Calculated properties

According to PET-MAD-S 1.6 (machine-learned potential), SnPb3Se4 (Pm-3m) has a volume per atom of 29.1 A^3/atom.

At the DFT (LDA) level, a trigonal HgCd₂S₂Se(112̄0) slab (P3m1) (8.5 Å film) shows an electron affinity (EA) of 4.92 eV.

According to DFT-PBEsol, tetragonal HfZrSi₂O₈ (I4̄m2) has a calculated largest spacing between adjacent energy levels near the Fermi level of 4.778 eV and a calculated energy gap between occupied and unoccupied states of 4.778 eV.

According to DFT (LDA), the (0001) face of rhombohedral Pt₂Bi₃Sb (platinum bismuth antimonide) (R3̄) (4.0 Å film) has a workfunction of 4.08 eV.

At the PET-OMat-S (machine-learned potential) level, cubic NbNiSi (niobium nickel silicide) (F4̄3m) shows a volume per atom of 15.2 A^3/atom.

Experimentally, ZnS (F-43m) has a volume of 19.78 Å³/atom (diffraction). At the PET-OMat-S (machine-learned potential) level, zinc-blende ZnS (F-43m) shows a volume per atom of 20.2 A^3/atom.

At the PBE+D4 level, an orthorhombic CdZn₂S₂Se(100) slab (Imm2) (4.0 Å film) shows an ionization potential of 5.83 eV.

At the DFT-r2SCAN level, a neutral Pd interstitial in Pd (Fm-3m) (27-atom cell, from the pure elements) shows an E_form of 6.02 eV.

According to rev-vdW-DF2, a 2D form of 1T-platinum disulfide (P3̄m1) (2 layers) has an ionization potential of 5.84 eV.

At the DFT-PBE level, a tetragonal strontium hafnate(100) slab (I4/mcm) (8.7 Å film) shows an ionization potential of 5.89 eV.

At the optB88-vdW level, HfN (Immm) shows a mean density of states in a window of roughly ±0.4 eV centred on E_F of 0.289 states/eV per atom.

At the HSE06@PBE level, a sheet of HfSSe (P3m1) (3 layers) shows an ionization potential of 6.15 eV.

In the lab, PbTe (Fm-3m) shows a volume of 33.73 Å³/atom (diffraction). At the SevenNet-0 (machine-learned potential) level, rock-salt lead telluride shows a volume per atom of 35.4 A^3/atom.

As measured, bulk InP (zincblende, F-43m) has a band gap of 1.34 eV (300 K, direct). At the HSE06@PBE level, the (110) surface of zinc-blende InP (F-43m) (12.6 Å film) shows a calculated E_g^dir of 1.585 eV.

At the DFT-PBEsol level, a wurtzite Si₀.₅Ge₀.₅(101̄0) slab (P6₃mc) (16.9 Å film, hydrogen-capped) shows an electron affinity (EA) of 3.72 eV.

According to DFT-PBE, a neutral O vacancy (site 4 of 4) in Li2Co3NbO8 (P63mc) (28-atom cell) has a total spin magnetic moment of the cell of 7.998 μB and a largest single-site spin moment (m_max) of 2.510 μB.